| formula | symmetry | case | expt. | theory | remark | result |
|---|---|---|---|---|---|---|
| stannite copper cadmium germanium selenide | - | uniaxially strained by -0.8% along [100] | unstrained Cu2CdGeSe4 (α, stannite type, I-42m): a = 5.748, c = 11.053 Å, density = 5.45 g/cm³ | r2SCAN | - | cell parameter along the c axis 11.12 Å; mass density 5.655 g/cm3; average nearest-neighbor distance ⟨dNN⟩ 2.438 Å; min. Se–1NN distance 2.406 Å; d_max from Se to its first coordination shell 2.659 Å; mean transverse normal strain 0.330 % |
| tetragonal Rb2ZnGeSe4 | I-42m, #121 | ε_biax = -1% in the (100) plane | - | r2SCAN | - | cell parameter along the c axis 6.557 Å; mass density 4.621 g/cm3; average nearest-neighbor distance ⟨dNN⟩ 2.621 Å; min. Zn–1NN distance 2.504 Å; d_max from Zn to its first coordination shell 2.504 Å; ε⊥ (normal to the (100) plane) 0.562 % |
| vanadium aluminium carbide MAX phase | P63/mmc, #194 | ε_biax = -1.5% in the (10-10) plane | unstrained V2AlC (MAX phase, P63/mmc): a = 2.91, c = 13.19 Å; unstrained V2AlC (P63/mmc): density = 4.81 g/cm³ (polycrystal) | r2SCAN | - | cell parameter along the c axis 12.92 Å; mass density 5.056 g/cm3; average nearest-neighbor distance ⟨dNN⟩ 2.168 Å; min. V–1NN distance 1.996 Å; d_max from V to its first coordination shell 2.014 Å; ε⊥ (normal to the (10-10) plane) 0.876 % |
| SrAg2PbCl6 | R-3 | +0.75% uniaxial strain along [1-100] | - | HSE06 | - | cell parameter along the c axis 20.23 Å; mass density 3.989 g/cm3; average nearest-neighbor distance ⟨dNN⟩ 2.712 Å; min. Cl–1NN distance 2.660 Å; d_max from Cl to its first coordination shell 3.058 Å; mean transverse normal strain -0.315 % |
| tetragonal ScRhPt2 | P4/mmm, #123 | uniaxially strained by -1% along [100] | - | r2SCAN | - | cell parameter along the c axis 4.011 Å; mass density 14.55 g/cm3; average nearest-neighbor distance ⟨dNN⟩ 2.767 Å; min. Pt–1NN distance 2.767 Å; d_max from Pt to its first coordination shell 2.811 Å; mean transverse normal strain 0.345 % |
| tetragonal Ba2Nb2Se2OF2 | I4/mmm, #139 | - | - | r2SCAN | doubtful | cell parameter along the c axis 19.30 Å |
| RbSrCO3F | P-6m2 | -1% biaxial strain in the (10-10) plane | unstrained RbSrCO3F (P-6m2): a = 5.3, c = 4.79 Å | r2SCAN | - | cell parameter along the c axis 4.746 Å; mass density 3.651 g/cm3; average nearest-neighbor distance ⟨dNN⟩ 1.835 Å; min. F–1NN distance 2.373 Å; d_max from F to its first coordination shell 2.373 Å; ε⊥ (normal to the (10-10) plane) 0.643 % |
| tetragonal silicon(IV) sulfide | I-42d, #122 | uniaxially strained by +1% along [100] | unstrained SiS2 (I-42d): a = 5.42, c = 8.718 Å (X-ray diffraction); unstrained SiS2 (orthorhombic, Ibam): density = 2.02 g/cm³ | r2SCAN | - | cell parameter along the c axis 8.631 Å; mass density 2.276 g/cm3; average nearest-neighbor distance ⟨dNN⟩ 2.136 Å; min. Si–1NN distance 2.136 Å; d_max from Si to its first coordination shell 2.137 Å; mean transverse normal strain -0.165 % |
| stannite Cu2ZnGeTe4 | - | uniaxially strained by -1.5% along [100] | unstrained Cu2ZnGeTe4 (stannite, I-42m): density = 6.067 g/cm³ (300 K, X-ray); unstrained Cu2ZnGeTe4 (I-42m): a = 5.999, c = 11.918 Å (powder X-ray diffraction) | r2SCAN | - | cell parameter along the c axis 12.05 Å; mass density 5.944 g/cm3; average nearest-neighbor distance ⟨dNN⟩ 2.576 Å; min. Cu–1NN distance 2.551 Å; d_max from Cu to its first coordination shell 2.551 Å; mean transverse normal strain 0.539 % |
| wurtzite cadmium(II) selenide | P63mc, #186 | ε_biax = -0.5% in the (10-10) plane | unstrained CdSe (wurtzite, P63mc): a = 4.3, c = 7.007 Å, density = 5.6738 g/cm³ (298 K, X-ray density) | r2SCAN | - | cell parameter along the c axis 7.043 Å; mass density 5.529 g/cm3; average nearest-neighbor distance ⟨dNN⟩ 2.651 Å; min. Cd–1NN distance 2.651 Å; d_max from Cd to its first coordination shell 2.655 Å; ε⊥ (normal to the (10-10) plane) 0.558 % |
| 2H-tin(IV) sulfide | - | ε_biax = +1.6% in the (10-10) plane | unstrained SnS2 (CdI2 type (C6), P-3m1): c = 5.899 Å; unstrained SnS2 (hexagonal, P-3m1): density = 4.5 g/cm³ | HSE06+D3 | - | cell parameter along the c axis 6.174 Å; mass density 4.220 g/cm3; average nearest-neighbor distance ⟨dNN⟩ 2.545 Å; min. Sn–1NN distance 2.545 Å; d_max from Sn to its first coordination shell 2.573 Å; ε⊥ (normal to the (10-10) plane) -0.490 % |
| cristobalite-type boron arsenate | I-4, #82 | ε_biax = +2.4% in the (110) plane | unstrained BAsO4 (tetragonal, I-4): a = 4.467, c = 6.79 Å, density = 3.64 g/cm³ (298 K) | r2SCAN | - | cell parameter along the c axis 6.988 Å; mass density 3.494 g/cm3; average nearest-neighbor distance ⟨dNN⟩ 1.512 Å; min. O–1NN distance 1.475 Å; d_max from O to its first coordination shell 1.475 Å; ε⊥ (normal to the (110) plane) -1.569 % |
| rhombohedral MnPtF6 | R-3, #148 | uniaxially strained by +2% along [11-20] | unstrained MnPtF6 (LiSbF6 type, R-3): density = 5.64 g/cm³ (powder); unstrained MnPtF6 (R-3): a = 5.09, c = 14.23 Å | HSE06 | - | cell parameter along the c axis 13.88 Å; mass density 5.213 g/cm3; average nearest-neighbor distance ⟨dNN⟩ 1.955 Å; min. Pt–1NN distance 1.934 Å; d_max from Pt to its first coordination shell 1.935 Å |
| trigonal Al2TaC3 | P-3m1, #164 | ε_biax = +1% in the (10-10) plane | - | PBEsol | - | cell parameter along the c axis 7.571 Å; mass density 7.273 g/cm3; average nearest-neighbor distance ⟨dNN⟩ 2.155 Å; min. Al–1NN distance 2.139 Å; d_max from Al to its first coordination shell 2.214 Å; ε⊥ (normal to the (10-10) plane) -0.655 % |
| trigonal TiSi2C3 | P3m1, #156 | ε_biax = +1% in the (10-10) plane | - | r2SCAN | - | cell parameter along the c axis 7.947 Å; mass density 3.396 g/cm3; average nearest-neighbor distance ⟨dNN⟩ 1.919 Å; min. Ti–1NN distance 1.992 Å; d_max from Ti to its first coordination shell 2.103 Å; ε⊥ (normal to the (10-10) plane) -0.471 % |
| LiAsF6 | R-3 | - | a = 5.016, c = 13.028 Å (powder XRD) | PBEsol | - | cell parameter along the c axis 13.19 Å; mass density 3.318 g/cm3; average nearest-neighbor distance ⟨dNN⟩ 1.804 Å |
| MgAs2O6 | P-31m | -1.6% uniaxial strain along [11-20] | - | HSE06 | - | cell parameter along the c axis 4.573 Å; mass density 5.055 g/cm3; average nearest-neighbor distance ⟨dNN⟩ 1.845 Å; min. O–1NN distance 1.807 Å; d_max from O to its first coordination shell 1.823 Å; mean transverse normal strain 0.444 % |
| ilmenite-type sodium manganese trichloride | - | ε_biax = +1.5% in the (11-20) plane | unstrained NaMnCl3 (ilmenite type, R-3): a = 6.591, c = 18.627 Å (single crystal, single-crystal X-ray diffraction), density = 2.62 g/cm³ (293 K, immersion in toluene) | HSE06 | - | cell parameter along the c axis 19.03 Å; mass density 2.531 g/cm3; average nearest-neighbor distance ⟨dNN⟩ 2.581 Å; min. Cl–1NN distance 2.523 Å; d_max from Cl to its first coordination shell 2.969 Å; ε⊥ (normal to the (11-20) plane) -1.284 % |
| HgCaC4N4S4 | I-4 | - | - | r2SCAN | doubtful: two programs disagree under PBEsol | cell parameter along the c axis 4.003 Å |
| alpha-diplatinum silicide | - | ε_biax = -1.2% in the (100) plane | unstrained Pt2Si (ZrH2 type, I4/mmm): a = 3.93, c = 5.92 Å; unstrained Pt2Si (α, ZrH2 type, I4/mmm): density = 15.196 g/cm³ (at 34 at.% Si, X-ray density) | r2SCAN | - | cell parameter along the c axis 5.893 Å; mass density 15.14 g/cm3; average nearest-neighbor distance ⟨dNN⟩ 2.447 Å; min. Si–1NN distance 2.447 Å; d_max from Si to its first coordination shell 2.479 Å; ε⊥ (normal to the (100) plane) 1.424 % |
| rhombohedral MgSrNF | R3m, #160 | - | - | HSE06 | doubtful: two programs disagree under PBEsol | cell parameter along the c axis 20.77 Å |
| chalcopyrite silver aluminum diselenide | I-42d, #122 | uniaxially strained by +2% along [100] | unstrained AgAlSe2 (chalcopyrite, I-42d): a = 5.968, c = 10.77 Å (298 K), density = 5.07 g/cm³ (X-ray) | r2SCAN | - | cell parameter along the c axis 10.82 Å; mass density 4.921 g/cm3; average nearest-neighbor distance ⟨dNN⟩ 2.466 Å; min. Ag–1NN distance 2.671 Å; d_max from Ag to its first coordination shell 2.675 Å; mean transverse normal strain -0.820 % |
| tetragonal Au2ZnSnS4 | I-42m, #121 | - | - | r2SCAN | doubtful: two programs disagree under PBEsol | cell parameter along the c axis 11.80 Å |
| tetragonal MnFeZn4 | P4/mmm, #123 | uniaxially strained by -0.8% along [100] | - | r2SCAN | - | cell parameter along the c axis 11.18 Å; mass density 7.594 g/cm3; average nearest-neighbor distance ⟨dNN⟩ 2.654 Å; min. Mn–1NN distance 2.689 Å; d_max from Mn to its first coordination shell 2.708 Å; mean transverse normal strain 0.237 % |